First-principles data

crystal & space group & case & theory & calculated band gap [eV] & observed \\
\hline
chromium trioxide (CrO$_3$) & Ama2 & (001) biaxial strain, ε$_∥$ = -3.6%, ε$_⊥$ = 0 & hybrid DFT (HSE06) & 3.2 & unstrained CrO3 (Ama2): optical gap 2.0 eV \\
In$_3$PAs$_2$ & I-4m2 & - & hybrid DFT (HSE06) & 0.7 & In3PAs2 (alloy, F-43m): band gap 0.7 eV (0 K, transmission edge and photoluminescence) \\
NaLiNb$_2$O$_6$ & R3 & -1.5% (11-20) biaxial strain & HSE06@PBE & 5.9 & - \\
ordered Sn$_{0.75}$Ge$_{0.25}$S & - & isolated sheet & HSE06@PBE & 1.7 & - \\
2H delafossite copper indium oxide & - & - & GW (G₀W₀@PBEsol) & 1.4 & - \\
Zn3S2Se & C222 & +2.4% uniaxial strain along [010] & PW91 & 0.9 & - \\
Ba2HfPbO6 & P4/mmm & - & HSE06@PBE & 1.3 & - \\
Sc$_2$GaAlO$_6$ & Cm & - & DFT (PBE) & 4.0 & - \\
LiMgAs & F-43m & -0.75% [001] uniaxial strain & GW (G₀W₀@PBE) & 2.0 & - \\
ScYGa$_2$N$_4$ & R3m & - & DFT (PBE) & 0.8 & - \\
Na$_3$OCl & Pm-3m & - & GW (G₀W₀@PBEsol) & 4.1 & - \\
AlBN$_2$ & Imm2 & - & r2SCAN+D3(BJ)-ATM & 2.9 & - \\
spinel Lu$_2$MnS$_4$ & - & - & DFT (PBE) & 0.8 & - \\
sulvanite-type copper tantalum telluride & - & - & hybrid DFT (HSE06) & 1.9 & - \\
MgCdSc$_4$O$_8$ & F-43m & - & DFT (PBEsol) & 3.5 & - \\
fluorite-type nickel disilicide & - & [001], [110] shear strain component = +3.6% & DFT (PBE) & 0.0 & - \\
ZrSnSe$_4$ & C2/m & +2% [001] uniaxial strain & rVV10 & 0.0 & - \\
Bi$_3$Sb$_5$ & Cm & - & hybrid DFT (HSE06) & 0.0 & - \\
cubic SrTiO3 & Pm-3m & -0.8% uniaxial strain along [110] & hybrid DFT (HSE06) & 3.3 & unstrained SrTiO3 (perovskite, Pm-3m): band gap 3.25 eV (ellipsometry) \\
CsHSO4 & P21/c & -0.5% biaxial strain in the (100) plane & HSE06@PBE & 7.2 & - \\
CdTeMoO6 & - & sheet, +1% biaxial strain in its plane & HSE06@PBE & 4.7 & - \\
WMo3S8 & P-6m2 & - & DFT (LDA) & 0.7 & - \\
CaZrSi2 & Amm2 & +1% biaxial strain in the (001) plane & DFT (PBEsol) & 0.0 & - \\
palmierite-type Ba$_3$Nb$_2$O$_8$ & - & - & PW91 & 4.7 & - \\
TiReTe$_4$ & P-6m2 & pressurized to 1.5 GPa & DFT (PBEsol) & 0.0 & - \\
GeZrO$_4$ & P4/mmm & - & DFT (PBEsol) & 0.0 & - \\
In$_2$Al$_3$P$_2$As$_3$ & Cm & +0.8% [001] uniaxial strain & DFT (PBE) & 1.0 & - \\
ordered Hf$_{0.5}$Zr$_{0.5}$O$_2$ & P-4m2 & - & r2SCAN0 & 7.1 & - \\
Au3Al & Pm-3m & - & DFT (PBE) & 0.0 & - \\
HfZrCr$_2$N$_4$ & Pmm2 & - & DFT (PBEsol) & 0.0 & - \\
Na$_3$In$_2$CoO$_6$ & C2/m & - & LAK & 2.6 & - \\
WMoTe4 & - & sheet, -0.8% biaxial strain in its plane & DFT (PBE) & 1.1 & - \\